With r2SCAN, we obtain for Ti<sub>5</sub>Sb<sub>3</sub>N (P6<sub>3</sub>/mcm, no. 193) a magnetization of 0.045 T and a P(E<sub>F</sub>) of -28 %. With r2SCAN, we obtain for BaAg6Si2 (P4/mmm) (remark: metallic, and in good metals electrons carry most of the heat) a K/μ of 2.53, a speed of sound (longitudinal) of 3.97 km/s, a speed of sound (transverse waves) of 2.02 km/s, a mean sound speed of 2.26 km/s, a Debye temp. of 249 K and a minimum lattice contribution to the thermal conductivity of 0.61 W/(m K). With r2SCAN+U+rVV10, we obtain for K<sub>2</sub>Ni(CO<sub>3</sub>)<sub>2</sub>·4H<sub>2</sub>O (P2<sub>1</sub>/c, no. 14) a hole effective mass along the b axis of 6.9 m_e. Calculations on VGa<sub>2</sub>NaO<sub>6</sub> (C2/c, no. 15) with r2SCAN yield an electron effective mass of 2.80 m_e. Calculations on TiHfSbAs (P-3m1, no. 164) with r2SCAN yield a Fermi-level DOS including spin-orbit effects of 0.32 per eV per atom. Calculations on Pd<sub>4</sub>Fe (I4/m, no. 87) with r2SCAN yield a R at λ = 450 nm of 66 %, a R at λ = 550 nm of 69 %, a R at λ = 633 nm of 71 % and a R at λ = 650 nm of 71 %. Calculations on C<sub>6</sub>H<sub>16</sub>Cl<sub>4</sub>N<sub>2</sub>Pb (P2<sub>1</sub>/c, no. 14) with r2SCAN+rVV10 yield a N–H nearest-neighbor distance of 1.03 angstrom, a H–C nearest-neighbor distance of 1.08 angstrom, a H–Cl nearest-neighbor distance of 2.13 angstrom and a Pb–Cl nearest-neighbor distance of 2.86 angstrom. With r2SCAN, we obtain for CoTi<sub>4</sub>Ge (P4/mcc, no. 124) an absorptive part ε<sub>2</sub> of the interband dielectric function averaged from 800 to 2500 nm of 40. Calculations on PaNd<sub>2</sub>Rb<sub>2</sub>Se<sub>6</sub> (C2/m, no. 12) with r2SCAN+rVV10 yield an E<sub>f</sub> of -1.91 eV/atom. Calculations on Ag<sub>2</sub>CaF<sub>8</sub> (C2/c, no. 15) with r2SCAN yield an Ag–F nearest-neighbor distance of 1.92 angstrom and a Ca–F nearest-neighbor distance of 2.32 angstrom. Calculations on orthorhombic GeS with HSE06 yield a calculated direct band gap of 1.70 eV and a calculated energy gap including spin-orbit interaction of 1.69 eV. Experiment gives it a smallest direct gap of 1.59 eV (single crystal, 295 K, photoreflectance) and a band gap of 1.65 eV (orthorhombic, direct). Calculations on ZnCu<sub>2</sub>O<sub>3</sub> (Pmmn, no. 59) with r2SCAN+U yield a calculated E<sub>gap</sub> of 1.95 eV.